First-principles data

Nb2TaRu3 (P4/mmm) by r²SCAN => min. optical phonon freq. at Γ (imag. as negative) -109.9 cm^-1
B2 VRu (Pm-3m) by GGA-PBEsol => mean atomic volume 13.1 Å³/atom; vs measured: volume = 13.37 Å³/atom (diffraction)